{"compound": "Mg3Sb2", "space_group": "P-3m1", "method": "r2SCAN+D3", "theoretical least direct gap [eV]": 1.79}
{"compound": "half-Heusler yttrium platinum antimonide", "experiment": "band gap = 0.16 eV (high-temperature resistivity)", "method": "r2SCANh", "theoretical least direct gap [eV]": 0.93}
{"compound": "Tm2CdS4", "space_group": "Fd-3m", "system": "geometry optimized with r2SCAN", "experiment": "band gap = 2.4 eV (spinel)", "method": "DD-r2SCANH", "remark": "4f levels left out", "theoretical least direct gap [eV]": 2.69}
{"compound": "Na2ZnSn2S6", "space_group": "Fdd2", "system": "geometry from r2SCAN plus rVV10 nonlocal correlation", "experiment": "band gap = 2.71 eV (orthorhombic)", "method": "r2SCANh", "theoretical least direct gap [eV]": 2.83}